Computed values

compound & space group & case & lab value & functional & remark & result \\
\hline
Al3 As2 Sb1 & I-4m2 & - & - & PET-MAD-S 1.6 (machine-learned potential) & - & C$_{44}$ 46.59 GPa; Poisson's ratio ν$_{H}$ in the Hill approximation 0.258; calculated Vickers hardness (empirical relation) 5.317 GPa; polycrystalline longitudinal sound velocity 5.266 km/s; speed of sound (shear waves, polycrystal) 3.006 km/s; Debye temperature Θ$_{D}$ from the average sound velocity 339.9 K \\
wurtzite GaAs & P63mc & +1.2% uniaxial strain along [0001] & - & AM05 & - & ΔE vs. the undeformed cell 1.430 meV per atom; σ (uniaxial, tension positive) 1.629 GPa \\
Ge3 Pb1 Se4 & Pm & - & - & r²SCAN+rVV10 & - & length of lattice vector a 4.531 Å; unit-cell edge length b 3.918 Å; unit-cell edge length c 11.21 Å; crystal density 6.184 g cm⁻³; mean NN distance 2.585 Å; β (conventional cell) 90.05 ° \\
SiGe2N4 & P21/m & +0.5% biaxial strain in the (001) plane & - & GLLB-SC & - & calculated smallest valence-to-conduction band gap at the same k-point 4.686 eV \\
Ga2AlN3 & P3m1 & +1% biaxial strain in the (0001) plane & Ga2AlN3 (alloy, P63mc): band gap = 4.09 eV (film, photoluminescence peak) & GW (G0W0 from LDA) & - & calculated band gap E$_{g}$ 3.58 eV \\
2H β-GaSe & - & -2.25% biaxial strain in the (0001) plane & unstrained GaSe (hexagonal layered (beta), P63/mmc): highest zone-centre phonon = 306.4 cm⁻¹ (single crystal, Raman scattering) & r²SCAN+D3(BJ) & without LO-TO splitting & highest optical phonon frequency at Γ 328 cm^-1 \\
Ge1 Ta1 & Fm-3m & - & - & GGA-PBEsol & - & average volume per atom 17.6 Å3/atom \\
rock-salt KCl & Fm-3m & - & highest zone-centre phonon = 145.4 cm⁻¹ & GGA-PBEsol & without LO-TO splitting & highest optical phonon frequency at Γ 138 cm^-1 \\
Hf1 O6 Pb2 Ti1 & I4mm & at 7.5 GPa & - & r²SCAN+SOC & - & hole eff. mass (directional harmonic avg.) 0.492 m₀ \\
Co1 Fe3 O16 P4 & Pm & - & - & PBE+U & - & E$_{form}$ -2.27 eV atom⁻¹ \\
Hf3 O8 Ti1 & Immm & - & - & DFT-LDA & - & calculated smallest valence-to-conduction band gap at the same k-point 2.563 eV \\
RuNiAl2 & P4/mmm & +0.8% uniaxial strain along [001] & - & r²SCAN & - & calculated band gap E$_{g}$ 0.00 eV \\